First-principles data

We ran r2SCAN on a random alloy of In0.867Sc0.133N (P63mc) and found that its average volume per atom is 15.4 Å³ per atom.
We ran r2SCAN on a substitutionally disordered alloy of Gd0.5La1.5O3 (Ia-3, no. 206) and found that its average volume per atom is 17.7 Å³ per atom.
When a random alloy of CuIn0.375Ga0.625Se2 (I-42d) is calculated with r2SCAN, the average volume per atom is 22.8 Å³ per atom.
When a substitutionally disordered alloy of LaBi0.767Te0.233 (Fm-3m, no. 225) is calculated with r2SCAN+rVV10, the average volume per atom is 35.7 Å³ per atom.
When a random alloy of ZnSe0.745S0.255 (F-43m) is calculated with r2SCAN, the average volume per atom is 21.9 Å³ per atom.
When tetragonal C10H8CdN2O4S (P-42_1m, no. 113) is calculated with r2SCAN+rVV10, the average volume per atom is 10.7 Å³ per atom.
We ran r2SCAN on monoclinic Al1 O4 W1 (C2/m, no. 12) and found that its average volume per atom is 9.9 Å³ per atom. Experiment gives it a volume of 9.78 Å³/atom (diffraction).
When a substitutionally disordered alloy of YAs0.5V0.5O4 (I4_1/amd, no. 141) is calculated with r2SCAN, the average volume per atom is 13.2 Å³ per atom.
When rhombohedral Bi3 In3 S8 (R-3m, no. 166) is calculated with r2SCAN+rVV10, the average volume per atom is 26.5 Å³ per atom.
When a substitutionally disordered alloy of La3Ir0.5Sb0.5O7 (Cmcm, no. 63) is calculated with r2SCAN, the average volume per atom is 14.8 Å³ per atom.
When monoclinic Br3 F1 Mn2 (C2/m, no. 12) is calculated with r2SCAN+U+rVV10, the average volume per atom is 26.1 Å³ per atom.
We ran r2SCAN+U on spinel ZnCr2O4 and found that its average volume per atom is 10.3 Å³ per atom. In experiments on it, the volume is 10.32 Å³/atom (298 K, diffraction).
When tetragonal Ba1 Ni1 Zn1 (P4/nmm, no. 129) is calculated with r2SCAN+rVV10, the average volume per atom is 26.1 Å³ per atom.
We ran r2SCAN+rVV10 on a substitutionally disordered alloy of Ir0.381Pt0.619S2 (P-3m1, no. 164) and found that its average volume per atom is 17.5 Å³ per atom.
When orthorhombic O2 Rb3 Tl1 (Pmmn, no. 59) is calculated with r2SCAN+rVV10, the average volume per atom is 27.0 Å³ per atom.
When a random alloy of Cu2SiSe2.25S0.75 (Cc) is calculated with r2SCAN, the average volume per atom is 19.8 Å³ per atom.
When a substitutionally disordered alloy of GdYTi2O7 (Fd-3m, no. 227) is calculated with r2SCAN, the average volume per atom is 11.8 Å³ per atom.
When NaCl-type ThSb is calculated with r2SCAN+rVV10, the average volume per atom is 32.0 Å³ per atom. Experiment gives it a volume of 31.52 Å³/atom (diffraction).
We ran r2SCAN on a random alloy of Sc0.35In0.65NbO4 (P2/c) and found that its average volume per atom is 11.9 Å³ per atom.
When a random alloy of Ta0.25Ti0.75B2 (P6/mmm) is calculated with r2SCAN, the average volume per atom is 8.7 Å³ per atom.
When a substitutionally disordered alloy of Cu2Hg0.75Fe0.25SiS4 (Pmn2_1, no. 31) is calculated with r2SCAN, the average volume per atom is 18.9 Å³ per atom.
When Ba2ZnGe2O7 (P-421m) is calculated with r2SCAN, the average volume per atom is 16.2 Å³ per atom.
When a random alloy of Ta0.5Nb0.5Ge2 (P6222) is calculated with r2SCAN, the average volume per atom is 16.1 Å³ per atom.
When a random alloy of Mg0.114Zn0.886Te (P63mc) is calculated with r2SCAN+rVV10, the average volume per atom is 28.7 Å³ per atom.